DFT results

Formula, Space group, System, experimental value, Method, Remark, Result
HfSi4CGe4, R3m, at 2.5 GPa, -, r2SCAN, -, ΔV/V -2.861 %
Sb2Se3, -, sheet, -, PBE+D3(BJ), without LO-TO splitting, maximum zone-center phonon frequency (no LO-TO splitting) 214 cm-1
A15 niobium-germanium, Pm-3n, -, -, PBE, -, average DOS within approximately ±0.2 eV of the Fermi level 1.374 states/eV per atom
SnGeSi2O8, Pmmm, -, -, rSCAN, -, me* 0.32 m0
delafossite CuInO2, R-3m, "-3% uniaxial strain along [0001], other dimensions held", -, PET-OMat-S+D3(BJ) (machine-learned potential), -, total energy per atom referenced to zero strain 12.93 meV/atom; uniaxial normal stress (compression negative) -10.29 GPa
RuRh, P2/m, -, -, LDA, -, density of states at the Fermi level 1.083 states/eV per atom
laurite (ruthenium disulfide), -, -0.75% biaxial strain in the (001) plane, -, PBEsol, -, total energy per atom referenced to zero strain 2.627 meV/atom; avg. in-plane stress (+ = tension) -3.869 GPa
SnSi5Ge6, Cm, +1.2% uniaxial strain along [100], -, GFN1-xTB (tight binding), doubtful: the gap is so narrow that the bands may be inverted, me* 0.29 m0
wurtzite MgO, P63mc, -1.5% biaxial strain in the (11-20) plane, "unstrained MgO (rocksalt, Fm-3m): band gap 7.77 eV (300 K)", HSE06, -, theoretical direct band gap 5.101 eV
ZnBi2O6, Pmn2_1, "+2.4% uniaxial strain along [010], other dimensions held", unstrained ZnBi2O6 (P42/mnm): optical gap 1.7 eV (diffuse reflectance), r2SCAN, -, theoretical Eg 0.0 eV
AlBNP, P3m1, -, -, r2SCAN, -, average DOS within approximately ±0.2 eV of the Fermi level 0.130 states/eV per atom
Cd3Se2Te, P3m1, "+3% biaxial strain in the (0001) plane, other dimensions held", -, bond-order (force field), -, wavenumber of the lowest-lying optical phonon at the Brillouin zone centre (negative if imaginary) 47.65 cm-1
rock-salt scandium bismuthide, -, -, -, RPBE, without LO-TO splitting, maximum zone-center phonon frequency (no LO-TO splitting) 174 cm-1
In2AlAs2Sb, Imm2, -2% uniaxial strain along [001], -, LDA, doubtful: the gap is so narrow that the bands may be crossed or inverted, theoretical Eg 0.1 eV
hcp potassium, -, -, K (Im-3m): volume 75.62 Å³/atom (diffraction), PET-OMAD-S (machine-learned potential), -, V/N 71 Å^3/atom
Ta3NbS7Se, P3m1, "+3% biaxial strain in the (0001) plane, other dimensions held", -, PBE+D3(BJ), -, avg. NN distance rNN 2.502 angstrom; minimum first-shell coordination distance d_min of Se 2.612 angstrom; maximum distance from Se to its first-shell neighbors 2.612 angstrom